formula  symmetry  system  theory  result  experiment
ZB gallium monoarsenide  -  +1.5% (001) biaxial strain  PBE+D3(BJ)  energy relative to the unstrained cell 3.519 meV/atom; mean in-plane stress, positive in tension 1.582 GPa  -
trigonal Mg2 S1 Se5 Zn4  No. 156  +0.8% (0001) biaxial strain  PBE  strain normal to the (0001) plane -0.503 %  -
rhombohedral double perovskite Ba$_{2}$BiTaO$_{6}$  -  -  HSE06@PBE  calculated band gap 3.69 eV  Ba2BiTaO6 (R-3): band gap 3.2 eV (film, 40 nm, optical absorption)
cubic Ag1 Li2 Sn1  No. 216  -  PBEsol  lowest optical phonon at the zone centre (negative if imaginary) 126.5 cm⁻¹  -